crystal & symmetry & theory & result & measured \\
\hline
C6H5AlO6P2 & P21/c, monoclinic & r²SCAN+rVV10 & electron effective mass along b 5.0 m_e; electron effective mass me* at 8° from the (001) normal 5.5 m_e; electron effective mass along a direction 8° from [100] 14 m_e & - \\
ZnRh4Y3 & P4/mmm, tetragonal & DFT (r2SCAN) & yttrium 4d occupation number per atom 2.0; EF-referenced center of mass of the occupied Y 4d partial DOS -2.49 eV; rhodium 4d occupation number per atom 8.5; EF-referenced center of mass of the occupied Rh 4d partial DOS -2.34 eV; zinc 3d occupation number per atom 10; EF-referenced center of mass of the occupied Zn 3d partial DOS -7.05 eV & - \\
Ga3PtY2 & Cm, monoclinic & DFT (r2SCAN) & NN Pt–Ga separation 2.54 Å; shortest Ga–Ga distance 2.59 Å; NN Y–Pt separation 3.00 Å; NN Y–Ga separation 3.02 Å & - \\
rock salt GeSe & - & DFT (r2SCAN) & wavelength of the dip in R(λ) 420 nm; minimum reflectance of the dip 66 % & - \\
CaRe2O8 & P-3m1 & r²SCAN+rVV10 & electron eff. mass (ab plane) 1.9 m_e; me*[001] 2.6 m_e & - \\
IrMg3H5 & C2, monoclinic & DFT (r2SCAN) & conduction-band effective mass 0.54 m_e & - \\
8H-MnBaO3 & - & r²SCAN+U & volume per atom 13.2 Å^3/atom & volume = 13.03 Å³/atom (diffraction) \\
Cs(C2HO4)(C2H2O4)·2H2O & P-1 & r²SCAN+rVV10 & stiffness matrix element C24 -6.2 GPa; stiffness matrix element C25 0.6 GPa; stiffness matrix element C26 4.1 GPa; stiffness matrix element C34 -14.7 GPa; stiffness matrix element C35 3.2 GPa; stiffness matrix element C36 2.4 GPa & - \\
BaTi8S16 & P-3m1 & r²SCAN+rVV10 & width of the energy range where the principal components of Re ε differ in sign 0.20 eV; mean imaginary dielectric constant ε₂ due to interband transitions at wavelengths of 800 to 2500 nm 4.2 & - \\
ZnLa5 & P4/mmm, tetragonal & DFT (r2SCAN) & heat of formation -0.13 eV per atom & - \\
Y3CuO6 & P-1 & DFT (r2SCAN) & stiffness matrix element C24 5.9 GPa; stiffness matrix element C25 -6.9 GPa; stiffness matrix element C26 8.1 GPa; stiffness matrix element C34 -11.5 GPa; stiffness matrix element C35 -25.7 GPa; stiffness matrix element C36 2.4 GPa & - \\
PtNi3O & Pm-3m, cubic & DFT (r2SCAN) & Ni 3d contribution to N(EF) in states per eV per Ni atom 0.70; Pt 5d contribution to N(EF) in states per eV per Pt atom 0.50; O 2p contribution to N(EF) in states per eV per O atom 0.16 & - \\
PdS & P42/mmc, tetragonal & DFT (r2SCAN) & ⟨q_Bader⟩(Pd) 0.40 e; ⟨q_Bader⟩(S) -0.40 e & - \\
Zn4NiMg5 & P4/mmm, tetragonal & DFT (r2SCAN) & unscreened Drude plasma frequency ħω_p 7.02 eV; smallest principal Drude plasma energy ħω_p 6.15 eV; lowest bulk plasmon energy 12.18 eV; −ε1/ε2 at 633 nm 1.5; solar absorptance of an opaque sample 18 %; visible light transmittance of a 10 nm film 20 % & - \\
Al3Ti3C5 & P63/mmc, hexagonal & DFT (r2SCAN) & K0 213 GPa & - \\
iridarsenite (IrAs2) & - & hybrid DFT (HSE06) & theoretical lowest direct bandgap 1.58 eV; theoretical band gap including spin-orbit coupling 1.30 eV; theoretical SOC-corrected minimum direct gap 1.56 eV & optical gap = 1.0 eV (298 K, approximate) \\
Mn2V3Sb(PO4)6 & P1 & r²SCAN+U & energy above the hull (EAH) 15 meV atom⁻¹; mass density 3.53 g/cm³; formation energy with SOC -2.419 eV per atom & - \\
Sn4La3 & Cmcm, orthorhombic & DFT (r2SCAN) & interband ε2 at 3 eV 14; interband ε2 at 5 eV 9.2 & - \\
Zr4TcZn3 & P4/mmm & DFT (r2SCAN) & bare plasma frequency ωpl 2.93 eV; square root of the mean-square Fermi velocity 3.66 ×10⁵ m/s; ρ·λ 21.9 ×10⁻¹⁶ Ω m²; plasma frequency along the direction where it is lowest 1.92 eV; maximum plasma frequency 3.33 eV; ρλ product along the best axis 17.6 ×10⁻¹⁶ Ω m² & - \\
SnZrSe3 & Pnma, orthorhombic & r²SCAN+rVV10 & heat of formation -1.14 eV per atom & - \\
AgYSb2 & P4/nmm, tetragonal & DFT (r2SCAN) & mean imaginary dielectric constant ε₂ due to interband transitions at wavelengths of 800 to 2500 nm 17 & - \\
TcKP & P4/nmm, tetragonal & r²SCAN+rVV10 & modulus of the technetium nuclear quadrupole coupling e²Qq/h 25.7 MHz; highest zero-field quadrupole resonance frequency of the Tc nuclei 4.29 MHz; electric field gradient (EFG) Vzz at phosphorus nuclei -1.19 ×10²¹ V/m²; (Vxx − Vyy)/Vzz at the P site 0.00 & - \\
Cu3PbLi4F12 & Im-3, cubic & DFT (r2SCAN) & electron density-of-states effective mass 39 m_e; effective density of states for electrons at T = 300 K 6e+21 cm^-3; energy difference from the first conduction band to the next with the same spin 0.00 eV; E_CBM(opposite spin) − E_CBM 3.49 eV; hole eff. mass 3.0 m_e; effective hole mass for density of states calculations 1.8 m_e & - \\
C2H12Br4HgN6 & C2/c, monoclinic & hybrid DFT (HSE06) & theoretical lowest direct bandgap 4.04 eV; theoretical band gap including spin-orbit coupling 3.95 eV; theoretical SOC-corrected minimum direct gap 3.95 eV & - \\